First-principles data

Compound; Symmetry; Case; Functional; Remark; Calculated band gap [eV]; measured
monoclinic SiGeN2O; P21, #4; (100) biaxial strain, ε_∥ = +2%, ε_⊥ = 0; HSE06@PBE; -; 5.01; -
tetragonal HfSiO4; P-421m, #113; -; HSE06 hybrid DFT; -; 4.87; HfSiO4 (amorphous): band gap = 6.0 eV
wurtzite BAs; P63mc, #186; under biaxial strain of -1% in the (0001) plane; GW (G₀W₀@PBE); -; 1.78; unstrained BAs (cubic, F-43m): band gap = 1.81 eV
monoclinic V2MnO6; C2/m, #12; -; r2SCAN meta-GGA; -; 0.98; -
wurtzite BN; -; (11-20) biaxial strain, ε_∥ = +1.6%, ε_⊥ = 0; HSE06@PBE; -; 6.56; unstrained BN (hexagonal, P63/mmc): band gap = 6.4 eV (approximate)
hexagonal SnCu; P6/mmm, #191; under biaxial strain of +2.4% in the (0001) plane; GGA-PBEsol; -; 0.00; -
Ge2ZrTiO6; R3m; -2.4% uniaxial strain along [0001]; rSCAN; -; 2.69; -
vacancy-ordered double perovskite Rb2SnBr6; Fm-3m; -; HSE06@PBE; -; 2.20; -
tetragonal SnSrO3; -; under biaxial strain of +3% in the (100) plane; GGA-PBEsol; -; 1.50; unstrained SnSrO3 (Pnma): band gap = 4.1 eV
orthorhombic ordered MoS1.5Se0.5; Pmm2, #25; -; HSE06@PBE; -; 1.23; MoS1.5Se0.5 (alloy, P63/mmc): optical gap = 1.79 eV (1 layer, photoluminescence)
LaLuIn2O6; R32; -; HSE06 hybrid DFT; -; 4.21; -
LiCl; P63/mmc; -; RPBE+D3; -; 6.40; LiCl (phase not stated): band gap = 9.4 eV (minimum gap)
W3MoSi8; Cmmm; +0.5% biaxial strain in the (100) plane; GGA-PBE; -; 0.00; -
rhombohedral ordered Ga0.4Al0.6Sb; R3m, #160; -; HSE06 hybrid DFT; -; 1.41; -
trigonal ordered MoS1.5Te0.5; P3m1, #156; +0.75% uniaxial strain parallel to [0001]; B3LYP; -; 1.14; -
orthorhombic PtIr5W6; Pmm2, #25; under an applied pressure of 10 GPa; PW91; -; 0.00; -
CaSe2; I4/mmm; +3% uniaxial strain along [001]; HSE06@PBE; -; 0.86; -
cubic Ag6MgCl8; Fm-3m, #225; under biaxial strain of -0.8% in the (110) plane; GFN1-xTB (tight binding); -; 1.94; -
cubic Na3SbS4; -; -; PBEsol+D3(BJ); -; 1.86; -
WTaS2Te2; -; sheet; GGA-PBEsol; -; 0.00; -
C54 TiSi2; -; (001) biaxial strain, ε_∥ = +2%, ε_⊥ = 0; BLYP; -; 0.00; unstrained TiSi2 (face-centred orthorhombic, Fddd): band gap = 0 eV (a metal, no gap)
AlSb; -; -; HSE06@PBE; -; 1.78; band gap = 1.62 eV (cubic, 298 K)
monoclinic Sn4Ni3Co3S4; Cm, #8; (001) biaxial strain, ε_∥ = +1.6%, ε_⊥ = 0; r2SCAN meta-GGA; -; 0.00; -
hexagonal VInTe4; P-6m2, #187; ISPIN = 1; r²SCAN+rVV10; -; 0.00; -
Mg4Sn3SiP8; P3m1; -; HSE06 hybrid DFT; -; 0.18; -
tetragonal SnCdMg2O4; P4mm, #99; -; PBE0@PBE; -; 2.07; -
Sb2SSeI2; -; 2D sheet, isotropic in-plane strain of +3%; HSE06@PBE; doubtful: the step to a band edge, which was taken from another method's bands, may not hold here; 2.25; -
tetragonal ordered Ga0.5Al0.5Sb; P-4m2, #115; -; HSE06@PBE; -; 1.00; -
triclinic PdCuNa4F8; P-1, #2; under biaxial strain of +0.8% in the (100) plane; HSE06 hybrid DFT; -; 3.42; -
tetragonal ordered Sc0.6Ga0.4N; I4/mmm, #139; under biaxial strain of +2.4% in the (001) plane; HSE06 hybrid DFT; -; 1.57; -
hexagonal HfWSe2Te2; P-6m2, #187; in the unit cell of WMoSe2Te2; r2SCAN meta-GGA; -; 0.00; -
α-cristobalite GeO2; P41212; -; HSE06 hybrid DFT; -; 5.14; GeO2 (amorphous): optical gap = 5.63 eV